DFT results

Task: estimate the r2SCAN+rVV10 result for LiMgGaTe3 (I-42d).
Answer: calculated least direct gap 2.12 eV

Task: estimate the HSE06 hybrid DFT result for monoclinic CdMg₃Se₃Te (Cm).
Answer: calculated least direct gap 2.81 eV and calculated band gap with spin-orbit coupling 2.64 eV

Q: What does HSE06 hybrid DFT give for Sr3Ta2O8 (C2/c)?
A: The calculated least direct gap is 5.62 eV.

Task: estimate the r2SCAN meta-GGA result for orthorhombic Nb₂O₇Sr₂ (Pnma) (spin-paired calculation).
Answer: calculated least direct gap 3.14 eV
In experiments on Nb2O7Sr2 (layered perovskite, Cmc21), the band gap is 3.9 eV.

Task: estimate the HSE06 hybrid DFT result for cubic Mg₄N₂O (Fd-3m).
Answer: calculated least direct gap 1.40 eV

Q: What does HSE06 hybrid DFT give for orthorhombic O₂Pd (Pnnm)?
A: The calculated least direct gap is 2.43 eV.

Q: What does HSE06 hybrid DFT give for orthorhombic LaN₅Zr₃ (Cmcm)?
A: The calculated least direct gap is 1.33 eV and the calculated band gap with spin-orbit coupling is 0.99 eV.

Q: What does HSE06 hybrid DFT give for Mg2SnTe4 (I-4)?
A: The calculated least direct gap is 1.70 eV.

Q: What does r2SCANh give for triclinic O₁₃Sb₄W₂ (P1)?
A: The calculated least direct gap is 2.66 eV, the density is 6.94 g/cm³ and the energy above competing phases is 86 meV/atom.

Task: estimate the HSE06 hybrid DFT result for monoclinic GeS₃Si (P2₁/c).
Answer: calculated least direct gap 2.89 eV and calculated band gap with spin-orbit coupling 2.88 eV

Task: estimate the HSE06 hybrid DFT result for tetragonal AlGe₂LiP₄ (I-4).
Answer: calculated least direct gap 2.06 eV and calculated band gap with spin-orbit coupling 1.98 eV

Q: What does HSE06+D3 give for orthorhombic AsK₇S₂ (Cmcm)?
A: The calculated least direct gap is 1.56 eV, the calculated band gap with spin-orbit coupling is 1.50 eV, the density is 2.23 g/cm³ and the energy above competing phases is 12 meV/atom.

Task: estimate the HSE06 hybrid DFT result for trigonal HgO₆TeTi (P312).
Answer: calculated least direct gap 3.74 eV

Task: estimate the r2SCAN meta-GGA result for CrTaO4 (P2/c).
Answer: calculated least direct gap 2.39 eV
When CrTaO4 (alloy, P42/mnm) is measured, the band gap is 2.82 eV (UV-vis diffuse reflectance).

Q: What does PBE0 give for double perovskite La₂MgO₆Sn?
A: The calculated least direct gap is 6.82 eV and the density is 6.63 g/cm³.

Q: What does r2SCAN meta-GGA give for monoclinic F₃O₃TeTl₃ (Cm)?
A: The calculated least direct gap is 3.38 eV.

Task: estimate the HSE06 hybrid DFT result for rhombohedral CaSb₂Te₄ (R-3m).
Answer: calculated least direct gap 0.87 eV and calculated band gap with spin-orbit coupling 0.51 eV

Q: What does HSE06+D3 give for famatinite Cu₃S₄Sb?
A: The calculated least direct gap is 0.88 eV, the calculated band gap with spin-orbit coupling is 0.86 eV, the density is 4.87 g/cm³ and the energy above competing phases is -25 meV/atom.
Experiment gives it a band gap of 0.74 eV (famatinite, 298 K) and a density of 4.57 g/cm³ (famatinite).

Q: What does HSE06+D3 give for CaGa4(OH)2S4 (P-3m1)?
A: The calculated least direct gap is 3.19 eV and the density is 3.58 g/cm³.

Q: What does HSE06 hybrid DFT give for monoclinic Ag₃F₈Ta (C2/c)?
A: The calculated least direct gap is 4.14 eV.

Q: What does HSE06 hybrid DFT give for monoclinic AsCsO₃ (P2₁/c)?
A: The calculated least direct gap is 5.68 eV.

Q: What does HSE06 hybrid DFT give for trigonal Cu₂S₆SiZn₃ (P31m)?
A: The calculated least direct gap is 2.95 eV, the density is 3.96 g/cm³ and the energy above competing phases is 27 meV/atom.

Q: What does HSE06 hybrid DFT give for monoclinic F₁₂MoTe (P2₁/m)?
A: The calculated least direct gap is 6.00 eV.

Q: What does HSE06 hybrid DFT give for monoclinic As₂GeO₇ (P2₁)?
A: The calculated least direct gap is 4.69 eV and the calculated band gap with spin-orbit coupling is 4.69 eV.